Calculated properties

crystal; space group; system; expt.; method; remark; result
Li8O6Zr; R-3, no. 148; -; -; HSE06@PBE; -; computed band gap Eg 7.00 eV
CaMgO6Ti2; Imm2, no. 44; -; -; PBEsol; -; hole effective mass mh* harmonically averaged over directions 0.965 mₑ
Sb2Se2Te; -; 2D sheet, isotropic in-plane strain of +1.6%; -; HSE06@PBE; doubtful; valence band maximum below the vacuum level 5.71 eV
AlGaNP; Pmm2, no. 25; +1% biaxial (010) strain at constant perpendicular cell length; -; PBE; -; "mean nearest-neighbor separation 2.101 Å; shortest center-to-vertex distance in the N coordination polyhedron 1.997 Å; longest center-to-vertex distance in the N coordination polyhedron 2.102 Å"
DyKS2; R-3m, no. 166; -; volume 25.68 Å³/atom (294 K, diffraction); PET-OMat-S (machine-learned potential); -; volume per atom 26.2 Å³ per atom
Cl6K2Mo; Fm-3m, no. 225; -; -; LDA; -; "density of states N(E) averaged over approximately EF ± 0.2 eV 0.462 states/eV per atom; spin polarisation near the Fermi level 99.79 %; maximum local spin moment 1.562 Bohr magnetons"
Cd4La; I4/mmm, no. 139; under +5.4% shear between [100] and [001]; -; PET-OMAD-S (machine-learned potential); -; "E(ε) − E(0) 6.385 meV atom⁻¹; shear stress 1.523 GPa"
NbZrCrN3; I4mm; +0.5% biaxial strain in the (001) plane; -; PBE; -; total magnetic moment per atom 0.00 Bohr magnetons per atom